9R-zinc monosulfide / SOGGA / bulk modulus 81 GPa [expt.: ZnS (β, F-43m): bulk modulus 76.6 GPa]
cubic LaMg2Eu (Fm-3m) / SOGGA / density of states within about 0.2 eV of the Fermi level 1.627 states/eV per atom / mean Fermi velocity 2.010 10⁵ m/s / spin polarisation near the Fermi level 37.55 % / largest spin moment on one atom 6.595 μB
TiTaO4 (I-4m2) / r²SCAN / volume 13 Å³ per atom
tetragonal AuCuSr4Sb2 (P4/mmm) / HSE / formation energy -0.8 eV per atom
hexagonal ScAs (scandium monoarsenide) (P63/mmc) / DFT-LDA / density of states within about 0.2 eV of the Fermi level 0.191 states/eV per atom / mean Fermi velocity 4.777 10⁵ m/s
RhGa (P213), +2% biaxial strain in the (001) plane, other dimensions held / optPBE-vdW / energy relative to the unstrained cell 11.48 meV/atom / mean in-plane stress, positive in tension 6.400 GPa
triclinic C28F14S2 (P-1) / HSE06+D3 / density 1.999 g/cm³ / mean distance to the nearest neighbour 1.372 Å / lattice constant a 9.453 Å / lattice constant b 10.82 Å / lattice constant c 12.39 Å / mean distance from the F site to its first shell of neighbours 1.335 Å
tetragonal AlAuS2 (I-42d) / PET-OMat-S (machine-learned potential) / lowest optical phonon at the zone centre (negative if imaginary) -37.23 cm⁻¹
hexagonal Cu4PdSr (P-6m2) / AM05 (remark: doubtful: it includes the strain energy of another functional's geometry) / formation energy -0.2 eV per atom
NbCo6Al5 (Cmmm) / GGA-PBEsol / lattice constant a 4.069 Å / lattice constant b 12.19 Å / lattice constant c 5.714 Å / density 6.816 g/cm³ / mean distance to the nearest neighbour 2.468 Å
monoclinic Sc2O3 (scandium sesquioxide) (C2/m), sheared by +3.6% between the [001] and [010] axes / HSE / theoretical band gap 5.5 eV [expt.: unstrained Sc2O3 (cubic, Ia-3): band gap 6.0 eV]
La2Au3Al4Ge (P-4m2), -1% uniaxial strain along [100] / PET-OMat-S (machine-learned potential) / volume 21 Å³ per atom
monoclinic C3H9ISn (P21/m), under 1.5 GPa pressure / DD-r²SCANH / theoretical smallest direct gap 6.194 eV
monoclinic Sn4GeSSe9 (Cm) / r²SCAN+D3(BJ) / lattice constant a 23.10 Å / lattice constant b 3.766 Å / lattice constant c 9.003 Å / density 5.644 g/cm³ / mean distance to the nearest neighbour 2.635 Å / β of the conventional cell 104.2 °
monoclinic SnSeO5 (C2/c), under 6 GPa pressure / r²SCAN / mean electron effective mass 0.45 electron masses
triclinic AgSb2F12 (silver(II) hexafluoroantimonate) (P-1) / r²SCAN+D3(BJ) / lattice constant b 5.430 Å / lattice constant c 8.603 Å / density 4.562 g/cm³ / mean distance to the nearest neighbour 1.912 Å [expt.: a = 5.224, b = 5.467, c = 8.779 Å (single crystal, single-crystal X-ray diffraction, on the paper's own axes)]
orthorhombic GaVO4 (gallium orthovanadate) (Cmcm), uniaxially strained by -0.75% along [100] / HSE06+BSE / binding energy of the lowest direct exciton 1.103 eV / energy of the lowest bright exciton 3.973 eV / refractive index at 589 nm with excitons 2.150
tetragonal CuFeS2 (copper iron disulfide) (P-4m2) / GGA-PBEsol (remark: doubtful) / density of states within about 0.2 eV of the Fermi level 0.895 states/eV per atom / mean Fermi velocity 3.204 10⁵ m/s
triclinic ZnLi2Br2I2 (P1), uniaxially strained by -1% along [010] / GGA-PBEsol / mean electron effective mass 0.36 electron masses
tetragonal Pd5Co3 (P4/mmm), (001)-plane biaxial strain: -1.5% / HSE / density of states within about 0.2 eV of the Fermi level 0.416 states/eV per atom / spin polarisation near the Fermi level -46.83 % / largest spin moment on one atom 2.414 μB
monoclinic Sn2Ga4La3 (C2/m) / r²SCAN / volume 26 Å³ per atom
monoclinic Po3AsP (P2/c), (100)-plane biaxial strain: +2.25% / HSE06+D3(BJ) / theoretical band gap 0.0 eV
monoclinic TaHfSi3C5 (Cm), lattice fixed to that of TaTiSi3C5 / r²SCAN / mean distance to the nearest neighbour 1.908 Å / mean distance from the Hf site to its 4 nearest neighbours 2.129 Å
monoclinic Sn2CdNa6 (C2/m), ε_biax = -3% in the (100) plane, all other strains zero / LAK / density of states within about 0.2 eV of the Fermi level 0.107 states/eV per atom
β-CdUO4, uniaxially strained by +1.6% along [001] / SCAN / energy relative to the unstrained cell 3.339 meV/atom / uniaxial stress, positive in tension 4.215 GPa
rhombohedral In2CdSiO6 (R3), ordering with R3 symmetry, 62% of pairs unlike / GGA-PBEsol / energy relative to the R-3 order -5.085 meV/atom
orthorhombic Sc4N2Te3 (Pnma), uniaxially strained by -3% along [100] / r²SCANh / theoretical smallest direct gap 1.875 eV
rhombohedral AgI3 (R-3m) / r²SCAN / elastic constant C11 23.90 GPa / elastic constant C12 13.34 GPa / elastic constant C13 20.21 GPa / elastic constant C33 92.99 GPa / elastic constant C44 -3.08 GPa
tetragonal Ni4Pt4Mo (I4/mmm) / r²SCAN (remark: doubtful: it includes the strain energy of another functional's geometry) / formation energy -0.1 eV per atom
MnGeSe4 (P2/m), spins alternating (100) planes / HSE / largest spin moment on one atom 3.556 μB
cubic CmPt2 (Fd-3m), uniaxially strained by -0.5% along [111] / GGA-PBEsol / density of states within about 0.2 eV of the Fermi level 0.501 states/eV per atom / largest spin moment on one atom 6.686 μB / energy relative to the unstrained cell 0.368 meV/atom / uniaxial stress, positive in tension -1.280 GPa
rhombohedral InFe4Hf3 (R-3m) / r²SCAN / formation energy 0.0 eV per atom